We ran GGA-PBEsol on stannite SnHgCu2Se4 (uniaxial strain ∥ [001]: +3%) and found that its volume per atom is 24 Å3/atom. When unstrained SnHgCu2Se4 (I-42m) is measured, the volume is 24.25 Å³/atom (diffraction).
When Hf2Zr3N5 in R-3m (+1% uniaxial strain along [010]) is calculated with GGA-PBE, the strain averaged over the two transverse directions is -0.270 %.
When orthorhombic ordered Mo0.25W0.75S2 in Imm2, #44 (uniaxial strain ∥ [001]: +2.4%) is calculated with PBE+D3(BJ), the volume per atom is 18 Å3/atom.
When 2H-WSe2 in P6_3/mmc, #194 (-3% equibiaxial strain in (0001), other strain components zero) is calculated with HSE (remark: doubtful: the step to a band edge, which was taken from another method's bands, may not hold here), the calculated min. direct gap is 2.221 eV. In the lab, unstrained WSe2 (P63/mmc) shows a smallest direct gap of 1.62 eV (300 K, piezoreflectance).